DFT results

Crystal & Symmetry & Case & Functional & Remark & Result & observed \\
\hline
ordered Ga₀.₅Al₀.₅N & Pmn2₁ & - & DFT-PBE & - & me* 0.25 m0 & - \\
ordered GaP₀.₅As₀.₅ & P3m1 & - & DFT-r2SCAN & - & polycrystalline shear modulus in the Voigt-Reuss-Hill approximation 52.62 GPa; modulus of elasticity (Hill average) 129.4 GPa; C11 158.7 GPa; C12 45.42 GPa; C13 35.16 GPa & - \\
Al2AsPO8 & I-4 & +2.4% biaxial strain in the (001) plane, other dimensions held & PET-MAD-S 1.6 (machine-learned potential) & - & elastic strain energy 2.865 meV per atom; direction-averaged in-plane stress σip (positive for tension) 1.369 GPa & - \\
In5AlP4As2 & P3m1 & - & SCAN & - & calculated direct band gap 0.780 eV & - \\
ZrTiSiN & R3m & - & PET-OMat-S (machine-learned potential) & - & average volume per atom 14.2 Å³ per atom & - \\
Ca2Ti2MnO8 & C2/m & -1% biaxial strain in the (001) plane & DFT-PBEsol & - & minimum optical phonon frequency ω_min at the Γ point (imaginary modes negative) 110.3 1/cm & - \\
BaAlSiH & P3m1 & biaxial ε∥ = -1.6%, (0001) plane & DFT-PBEsol & - & (0001) out-of-plane strain 1.371 % & - \\
ordered SnS₁.₇₅Se₀.₂₅ & Pm & +1.5% strain applied along the [100] axis & PBE+D3(BJ) & - & elastic strain energy 1.726 meV per atom; longitudinal stress in uniaxial tension (+) or compression (−) 1.611 GPa & - \\
Ni3Sb2PCl & C2 & -3% uniaxial strain along [001] & DFT-PBEsol & - & average volume per atom 16.4 Å³ per atom & - \\
ilmenite-type LiTaO3 & R-3 & - & DFT-PBE & doubtful: it includes the strain energy of another functional's geometry & ΔHf -2.76 eV atom⁻¹ & LiTaO3 (hexagonal, R3c): formation enthalpy -1419.2 kJ/mol (298 K) \\
Zr₂TiGeO₈ & Cm & biaxial ε∥ = -2.4%, (010) plane & DFT-r2SCAN & - & a-axis lattice constant 11.47 Å; lattice parameter b 3.954 Å; c-axis length 7.218 Å; ρ_calc 4.681 g/cc; mean nearest-neighbor separation 1.868 Å; shortest bond length from Zr to its first coordination sphere 1.935 Å & - \\
CoRuAl₂ & P4/mmm & - & DFT-PBE & - & ΔHf -0.61 eV atom⁻¹ & - \\
aluminum & - & - & DFT-PBE & - & C44 35.91 GPa; Poisson's ratio (Hill) 0.320; polycrystalline P-wave velocity 6.691 km/s; aggregate shear-wave velocity VS 3.444 km/s; Debye temperature from elastic constants 450.9 K & C44 28.3 GPa (at room temperature, on a single crystal), Poisson's ratio 0.345 (isotropic), longitudinal speed of sound 6.42 km/s (polycrystal, 295 K), transverse speed of sound 3040 m/s (298 K, rolled), Debye temperature 428 K (compiled low-temperature limit) \\
Ag2TaNbO6 & R-3 & -1% uniaxial strain along [0001] & HSE06@PBE & - & calculated band gap 3.45 eV & - \\
GeSi₂N₄ & Pm & biaxial ε∥ = +2%, (001) plane & GFN1-xTB (tight binding) & - & average volume per atom 12.1 Å³ per atom & - \\
magnesium oxide & - & free-standing 2D crystal & DFT-PBEsol & - & ionization potential (IP) 5.00 eV & - \\
InGaAsSb & I-4m2 & - & PBE+D3 & doubtful: it includes the strain energy of another functional's geometry & total-energy difference E − E(ordered Pmm2) 4.083 meV per atom & - \\
HfTi₂WN₄ & P3m1 & at 4.5 GPa & DFT-PBEsol & - & average DOS within approximately ±0.2 eV of the Fermi level 0.504 states/eV per atom & - \\
C & - & sheet, +1.6% biaxial strain in its plane & DFT-r2SCAN & - & minimum optical phonon frequency ω_min at the Γ point (imaginary modes negative) 886.1 1/cm & - \\
ordered Ge₀.₅Sn₂.₅N₄ & Pm & - & DFT-PBE & - & ΔHf 0.33 eV atom⁻¹ & - \\
HfZrGe₂O₈ & I4̄m2 & - & DFT-PBE & - & ΔHf -2.52 eV atom⁻¹ & - \\
cadmium chloride & R3̄m & constrained to the CdBr₂ lattice & PBE+D3(BJ) & - & calculated band gap 3.41 eV & unstrained CdCl2 (R-3m): band gap 6.4 eV (single crystal, near-normal-incidence reflectance) \\
Pb₆S₅Se & P3̄m1 & biaxial ε∥ = +1.2%, (0001) plane & RPBE & - & calculated direct band gap 0.600 eV & - \\
ordered PbS₀.₅Se₀.₅ & P4/mmm & - & rSCAN & doubtful: it includes the strain energy of another functional's geometry & energy relative to the Amm2 phase -37.03 meV per atom & - \\